Task: estimate the DFT-r2SCAN result for LaTaAsO [P4/nmm].
Answer: bulk modulus (K) 99.3 GPa

Q: What does DFT-r2SCAN give for Sr2AgBiO6 [P21/c]?
A: The bulk modulus (K) is 75.2 GPa.

Q: What does DFT-r2SCAN give for PbMo6S8 Chevrel phase?
A: The bulk modulus (K) is 58.8 GPa.

Q: What does r²SCAN+rVV10 give for MgIn2Se4 [Fd-3m]?
A: The bulk modulus (K) is 61.3 GPa.

Task: estimate the DFT-r2SCAN result for La6SnGe [P4/mmm].
Answer: bulk modulus (K) 45.7 GPa

Q: What does r²SCAN+rVV10 give for Sr8Sb5I [I-4, tetragonal]?
A: The bulk modulus (K) is 33.7 GPa.

Task: estimate the DFT-r2SCAN result for CaCu2F8 [I422, tetragonal].
Answer: bulk modulus (K) 38.6 GPa

Q: What does DFT-r2SCAN give for VNi6Ge [P4/mmm, tetragonal]?
A: The bulk modulus (K) is 224 GPa.

Task: estimate the DFT-r2SCAN result for Ba6Si2Sb [Immm, orthorhombic].
Answer: bulk modulus (K) 18.8 GPa

Q: What does DFT-r2SCAN give for Zr10NiSnSb4 [I422, tetragonal]?
A: The bulk modulus (K) is 117 GPa.

Q: What does DFT-r2SCAN give for Ru3IrO8 [Immm, orthorhombic]?
A: The bulk modulus (K) is 259 GPa.

Task: estimate the DFT-r2SCAN result for LaBiO3 [P21/c].
Answer: bulk modulus (K) 41.9 GPa

Q: What does r²SCAN+rVV10 give for MgGa2Te2Se2 [C2, monoclinic]?
A: The bulk modulus (K) is 36.3 GPa.

Task: estimate the DFT-r2SCAN result for Zn2GeSe4 [I-42m, tetragonal].
Answer: bulk modulus (K) 40.3 GPa

Task: estimate the r²SCAN+rVV10 result for C4H4Mo2N2O6 [Pbca, orthorhombic].
Answer: bulk modulus (K) 46.5 GPa

Task: estimate the DFT-r2SCAN result for Ba2ZrW2N6 [R-3m].
Answer: bulk modulus (K) 71.4 GPa

Q: What does r²SCAN+rVV10 give for ZrS2 [P63/mmc, hexagonal]?
A: The bulk modulus (K) is 21.9 GPa.
Experiment gives ZrS2 (P-3m1) a bulk modulus of 32.7 GPa (powder, synchrotron XRD without pressure medium).

Q: What does DFT-r2SCAN give for Ca5(O2)(PO4)3 [P63/m, hexagonal]?
A: The bulk modulus (K) is 88.5 GPa.

Q: What does DFT-r2SCAN give for LuTa7O19 [P-6c2]?
A: The bulk modulus (K) is 202 GPa.

Q: What does DFT-r2SCAN give for Y2AuN [Cmcm, orthorhombic]?
A: The bulk modulus (K) is 111 GPa.

Q: What does DFT-r2SCAN give for Ca3Ti2O7 [Imm2]?
A: The bulk modulus (K) is 128 GPa.

Task: estimate the DFT-r2SCAN result for BaSrCu2S2F2 [P4mm].
Answer: bulk modulus (K) 70.1 GPa

Task: estimate the r²SCAN+rVV10 result for Ga2Te3 [Imm2, orthorhombic].
Answer: bulk modulus (K) 29.8 GPa

Task: estimate the DFT-r2SCAN result for BaZrMoN4 [P21/m, monoclinic].
Answer: bulk modulus (K) 70.4 GPa